First-principles data

[r2SCAN meta-GGA] Ac2 S2 Te3 (#65): calculated band gap = 0.00 eV
[r2SCAN meta-GGA] rock salt HoS (remark: 4f levels left out): calculated band gap = 0.00 eV
[r²SCAN+U] vanadium oxide (VO) (#12): calculated band gap = 0.00 eV
[r2SCAN meta-GGA] aluminum hafnium titanium oxide (Al2HfTi2O9) (#167): calculated band gap = 3.71 eV
[r2SCAN meta-GGA] Al4 Mg1 P6 Si1 (#24): calculated band gap = 1.81 eV
[HSE06 hybrid DFT] Ge10 La8 O13 Si8 (#164): calculated band gap = 1.17 eV
[HSE06 hybrid DFT] Ge1 Hf1 Ir2 Li2 Si1 Ti1 (#160): calculated band gap = 1.91 eV
[HSE06 hybrid DFT] barium strontium titanium oxide (BaSr2TiO5) (#130): calculated band gap = 4.34 eV
[HSE06 hybrid DFT] In2GeCl6 (Fm-3m): calculated band gap = 1.77 eV
[HSE06 hybrid DFT] lutetium gallium oxide (LuGaO3) (#148): calculated band gap = 5.62 eV
[DD-r²SCANH] scandium aluminum oxide (ScAlO3) (#12): calculated band gap = 7.66 eV
[HSE06 hybrid DFT] Al1 Ge1 O3 (#162): calculated band gap = 5.04 eV
[HSE06 hybrid DFT] gallium zirconium niobium oxide (GaZr2NbO8) (#121): calculated band gap = 4.40 eV
[DD-RSH-CAM with spin-orbit coupling] titanium tin oxide (TiSn3O8) (#71): calculated band gap = 4.89 eV
[HSE06 hybrid DFT] Al4 As4 Cd1 S1 (#160): calculated band gap = 2.26 eV
[HSE06 hybrid DFT] AgBiTi2O6 (Pmc21): calculated band gap = 3.46 eV
[rev-vdW-DF2] WMoSe4 (P-6m2): calculated band gap = 0.86 eV [observed: Mo0.5W0.5Se2 (monolayer, P63/mmc): optical gap 1.65 eV (monolayer, 12 K, photoluminescence)]
[HSE06 hybrid DFT] zirconium tantalum oxide (Zr2Ta2O9) (#38): calculated band gap = 4.31 eV
[optB88-vdW] Cu1 I1 Sb1 (#166): calculated band gap = 0.94 eV
[HSE06 hybrid DFT] Be2 O8 Si3 (#5): calculated band gap = 7.53 eV
[DD-r²SCANH with spin-orbit coupling] zirconium titanium oxide (ZrTiO4) (#4): calculated band gap = 4.46 eV [observed: ZrTiO4 (alloy, Pbcn): band gap 3.65 eV (diffuse reflectance at room temperature)]
[r2SCAN meta-GGA] Al1 Be2 F14 H4 In1 N1 Na2 Tl3 (#1): calculated band gap = 4.26 eV
[HSE06 hybrid DFT] BaZnSnWO6 (R3m): calculated band gap = 3.28 eV
[r²SCAN+rVV10] MgGaAlSiN4 (Pc): calculated band gap = 4.25 eV